Calculated properties

Crystal  Space group  Case  Functional  Remark  Result  measured
La-Pd-Ag compound La4PdAg3  P4/mmm  Li_Ag (14-fold site), 1 out of 12  SG4  -  density of states within about 0.4 eV of the Fermi energy 1.038 states/eV per atom  -
AsGa4NP2  Cm  (0 1 0) slab, 9.3 Å thick film  r2SCAN meta-GGA  -  E_vac − E_VBM 5.49 eV  -
Pt6Ni5Si (platinum nickel silicide)  Cmmm  (0 1 0) slab, 11.5 Å thick film  DFT (PBEsol)  -  magnetization M 0.32 Bohr magnetons per atom  -
B20 PtAl  P213  Co substituting for Al, 1 in 16  DFT (PBEsol)  -  energy of substitution 2.75 eV  -
NaAg2Cl3 (sodium silver chloride)  I4/mmm  -  DFT (PBEsol)  -  computed bandgap energy 1.21 eV  -
PuCl3 (plutonium chloride)  P63/m  (0001) slab, 8.3 Å thick film  LDA+U  -  largest local magnetic moment (spin contribution) 4.721 μB  -
RbAlSe2 (rubidium aluminum selenide)  Ama2  -  AK13  -  average electron effective mass 1.40 m_e  -
KLi2LaI6 (potassium lithium lanthanum iodide)  R3  -  DFT (PBEsol)  -  Hill-averaged shear modulus GH 5.43 GPa; isotropic Young's modulus in the Voigt–Reuss–Hill (VRH) scheme 14.49 GPa; stiffness matrix element C11 24.34 GPa; stiffness matrix element C12 14.45 GPa; stiffness matrix element C13 9.11 GPa; stiffness matrix element C33 19.09 GPa  -
As8Ga9N  P31m  neutral V_Ga (site 1 of 4), supercell of 36 atoms  DFT-LDA  -  computed energy of the lowest unoccupied state relative to the highest occupied state 0.000 eV  -
Sr-Ni compound Sr2Ni3  P-3m1  -  MACE-MPA-0 (machine-learned potential)  -  frequency of the lowest Γ-point optical mode (negative values denote imaginary frequencies) 50.10 cm-1  -
TiNbMo2  Fm-3m  neutral Mo vacancy, 32-atom cell, from the pure elements  MS-PBEl  doubtful: it includes the strain energy of another functional's geometry  formation energy E_f 2.52 eV  -
Ti5FeN6 (titanium iron nitride)  C2/m  (0 1 0) slab, 13.4 Å thick film  HSE12s  not the ground state  largest local magnetic moment (spin contribution) 3.665 μB  -
O2Si  P212121  -  HSE06+BSE  -  lowest direct exciton binding energy 1.320 eV; index of refraction at 589 nm (excitons included) 1.535  O2Si (low-temperature quartz, P3121): refractive index 1.547 (at 589 nm, mean index); O2Si (α-quartz, P3121): exciton binding energy 0.6 eV (single crystal, approximate, absorption edge minus first exciton peak)
As2BaSe6Te2  P-1  (1 1 0) slab, 8.6 Å thick film  r2SCAN meta-GGA  -  surface energy 0.14 J/m^2  -
alpha-cristobalite GeO2  P41212  (100) surface, 5.0 Å film  HSE06 hybrid DFT  -  computed bandgap energy 5.54 eV  bulk GeO2 (rutile, P42/mnm): band gap 4.68 eV (10 K, optical absorption)
Hf2Se3Te  Pm  sheet, 1 layer  rVV10  -  cleavage energy Ecl 0.38 J/m^2  -
Br4ORbV  C2  neutral Br_i, supercell of 28 atoms  PBEsol+DMFT  -  largest long-lived d-shell local moment in the paramagnetic state 1.071 μB; maximum short-time (τ = 0) d-shell moment 1.793 μB  -
SrRu2O6 (strontium ruthenium oxide)  P-31m  Al_O, x_Al = 5.56%  DFT (PBEsol)  -  computed energy of the lowest unoccupied state relative to the highest occupied state 0.000 eV  -
W-Mo compound W3Mo4  C2/m  -  r2SCAN meta-GGA  -  minimum interatomic distance 2.734 Å  -
AgSnAsTe3  P21/m  -  DFT (PBEsol)  -  ΔHf -0.08 eV atom⁻¹  -
Ba2Au3Sn4Ge (barium gold tin germanide)  P-4m2  neutral V_Au (5-fold site), supercell size: 30 atoms, reference: pure elements  TM  doubtful: it includes the strain energy of another functional's geometry  formation energy E_f 1.32 eV  -
Hf3Co2Cu  P4/mmm  (110) surface, 4.4 Å film  HSE06 hybrid DFT  -  electron work function 3.89 eV  -
GeHfO4  Cmmm  neutral V_O (next to 1 Ge and 2 Hf), supercell of 24 atoms  HSE06@PBE  -  computed widest DOS gap near the Fermi level EF 3.036 eV; computed energy of the lowest unoccupied state relative to the highest occupied state 3.036 eV  -
InAl2P3 (indium aluminum phosphide)  R3  neutral V_P (site 4 of 4), supercell size: 48 atoms, reference: pure elements  MACE-MPA-0+D3(BJ) (machine-learned potential)  -  formation energy E_f 3.00 eV  -
Ca-Sc-Zn-Ga compound CaScZnGa  F-43m  -  HSE06 hybrid DFT  -  density of states within about 0.2 eV of the Fermi energy 0.382 states/eV per atom; mean carrier speed at the Fermi energy 5.791 10⁵ m/s  -
Ba-Pt compound BaPt3  R-3m  (11-20) slab, 9.1 Å thick film  optPBE-vdW  -  electron work function 4.06 eV  -
Ru-Ir compound RuIr3  C2/m  neutral Ru_Ir (site 3 of 3), supercell of 32 atoms  r²SCAN+D3(BJ)-ATM+SOC  -  density of states within about 0.4 eV of the Fermi energy 0.884 states/eV per atom  -
CdCu2Ga2S6Zn  P1  -  DFT (PBEsol)  -  average electron effective mass 0.11 m_e  -
Ag4Cu  I4/m  -  OFR2  doubtful: it includes the strain energy of another functional's geometry  ΔHf 0.07 eV atom⁻¹  -
Sr2CoNbO6 (strontium cobalt niobium oxide)  Fm-3m  neutral Li_i, supercell of 40 atoms  r²SCAN+rVV10  -  total magnetic moment per cell 15 μB; largest local magnetic moment (spin contribution) 3.009 μB  -
LaScO3 (lanthanum scandium oxide)  P21/m  -  DFT (PBEsol)  -  computed bandgap energy 3.83 eV  LaScO3 (Pnma): band gap 6.0 eV (onset of optical conductivity)
LaPtAlSi2 (lanthanum platinum aluminum silicide)  I4mm  -  r²SCAN-L  -  density of states within about 0.4 eV of the Fermi energy 0.336 states/eV per atom  -